SiBiSe3 [R-3], In substituting for Si, 1 in 6 | HSE06+D3(BJ) (remark: doubtful) | net magnetic moment of the simulation cell (spin only) 0.500 μ_B | maximum atom-resolved spin moment 0.051 μ_B
ordered Cd0.5Hg0.5S(100) [P-4m2], 18.6-Å-thick slab | LDA | CBM depth below vacuum 5.23 eV
TaNb2SiC4 [P3m1], neutral Ta_Si center, supercell size: 32 atoms | HSE06 | electronic density of states near the Fermi level (within about 0.4 eV) 0.309 states/eV per atom
ScIn2AlN4 [R3m] | MACE-MPA-0 (machine-learned potential) | lowest zone-center optical phonon frequency (negative if imaginary) 90.24 cm⁻¹
SnGeSiO6 [P312] | PBEsol | elastic stiffness constant C33 338.3 GPa | elastic stiffness constant C44 137.3 GPa | Voigt-Reuss-Hill Poisson ratio ν_VRH 0.261 | polycrystalline longitudinal sound velocity 8.262 km/s | shear sound speed (polycrystalline) 4.700 km/s | θ_D from elastic constants 729.0 K
Pd5SnSe2 [I4/mmm], isolated sheet, 1-layer | r2SCAN+D3(BJ) | WF 5.01 eV
Gd3YO6 [R-3], N_O center (site 2 of 2), doped with 8.33% nitrogen | DD-r2SCANH (remark: doubtful) | calculated largest eigenvalue gap in the neighborhood of the Fermi level 3.379 eV
chromium silicon tritelluride (CrSiTe3) [R-3] | HSE06 | total magnetic moment per atom 0.60 Bohr magnetons per atom; vs measured: saturation moment per atom = 0.6 μB (layered van der Waals honeycomb, single crystal, 2 K, isothermal magnetization)
Sc3Ru2Ir(10-10) [P-3m1], 11.7-Å-thick slab | HSE06 | calculated energy band gap 0.00 eV
Co8In(001) [I4/mmm], 7.1-Å-thick slab | r2SCAN | WF 4.32 eV
Hf6GeAs2 [P-62m] | PBEsol | calculated energy band gap 0.00 eV
CePtBi [F-43m], (110) surface, 9.6 Å film | PBEsol | average nearest-neighbor distance 2.816 Å | extent of the slab's atomic coordinates along the surface normal 7.462 Å | minimum nearest-neighbour distance 2.713 Å
Sr2GeTe4 [Ama2] | r2SCAN+SOC | calculated largest eigenvalue gap in the neighborhood of the Fermi level 0.791 eV | calculated energy gap between occupied and unoccupied states 0.791 eV
TiAgIn, (11-20) thin film, thickness ≈ 9 Å, Hg substituted for the outermost Ag | HSE12s | calculated energy band gap 0.00 eV
MgLa2Y [P4mm] | PBEsol | electronic density of states near the Fermi level (within about 0.4 eV) 1.245 states/eV per atom
LaPt2SnP [P4/nmm] | PBEsol | formation energy per atom -1.01 eV atom⁻¹
Hf2Zn3, (001) film, about 8 Å thick | PBEsol | electronic density of states near the Fermi level (within about 0.2 eV) 1.050 states/eV per atom
BaZn, (110) thin film, thickness ≈ 11 Å, Ca substituted for the outermost Ba | HSE06 | calculated energy band gap 0.00 eV
Ta6C5N [Amm2] | r2SCAN | volumetric mass density 13.31 g/cm3 | average nearest-neighbor distance 2.133 Å | lattice parameter a 5.945 Å | b-axis lattice constant 9.011 Å | c lattice constant 5.401 Å | average distance from N to its 5 nearest neighbors 2.169 Å
scheelite-type strontium chromate(VI), (001) surface plane, 9.2-Å-thick slab | PBEsol | CBM depth below vacuum 4.66 eV
Zn3SSe2 [Cc], (010) surface, 17.6 Å film | HSE06 | calculated energy band gap 2.80 eV
Mg2Zr2Zn, (001) film, about 10 Å thick (on the ordered crystal's own axes), with Hg for the outermost Mg | HSE06 | calculated energy band gap 0.00 eV
CsLaPbF6 [P3] | MS-PBEl | calculated largest eigenvalue gap in the neighborhood of the Fermi level 5.454 eV | calculated energy gap between occupied and unoccupied states 5.454 eV
potassium bisulfide (KHS) [Cmcm], Sb_S center, 1 of 8 replaced | PBEsol+D3(BJ) (remark: doubtful: it includes the strain energy of another functional's geometry) | substitution energy 3.55 eV
Ti2NiAl3 [P63/mmc] | r2SCAN | electronic density of states near the Fermi level (within about 0.4 eV) 0.547 states/eV per atom | spin polarization near the Fermi level -22.78 % | maximum atom-resolved spin moment 1.024 μ_B
Ga2Al5P4As3 [R3m], neutral V_Al center (site 1 of 5), supercell size: 42 atoms | r2SCAN | average displacement of first-nearest-neighbor atoms away from the defect site 0.039 Å | largest atomic shift in the host crystal 0.067 Å
Fe2Pt3(010) [Fdd2], 12.9-Å-thick slab | PBEsol (remark: doubtful: the cells may differ in a second way, such as a distortion that only some of them made, so their differences needn't come from the stated change) | average nearest-neighbor distance 2.555 Å | extent of the slab's atomic coordinates along the surface normal 11.73 Å | minimum nearest-neighbour distance 2.508 Å
Pt2Ni2CuRu3 [I4mm] | r2SCAN | polycrystalline longitudinal sound velocity 5.445 km/s | shear sound speed (polycrystalline) 2.861 km/s | θ_D from elastic constants 404.8 K
Pb7S2Se3Te2 [P-1], neutral Li interstitial, 28-atom cell | HSE06 | calculated largest eigenvalue gap in the neighborhood of the Fermi level 0.879 eV | calculated energy gap between occupied and unoccupied states 0.000 eV
Ti3Sb [I4/mcm] | LDA | electronic density of states near the Fermi level (within about 0.4 eV) 1.093 states/eV per atom
ordered In0.75Ga0.25Se0.75S0.25, isolated sheet | LDA | calculated largest eigenvalue gap in the neighborhood of the Fermi level 1.409 eV | calculated energy gap between occupied and unoccupied states 1.409 eV
Sr3RhN3 [P63/m], In_Rh center, 1 of 4 replaced | v2-sregTM | electronic density of states near the Fermi level (within about 0.4 eV) 0.615 states/eV per atom